BN [F-43m], compare: structure | RPBE against the same structure | RPBE energy above the lower-energy polymorph in the attempt's report 148 meV per atom
LiMn2Ge2 [I4/mmm] | r²SCAN | N(EF) 0.413 per eV per atom
Cs2CuF5 [I4/mmm] | GGA-PBE | atomic volume 22.5 Å3/atom
orthorhombic Bi₃Sr₂ [Pnna] | r²SCAN | atomic volume 35.8 Å3/atom; vs measured: volume 35.03 Å³/atom (diffraction)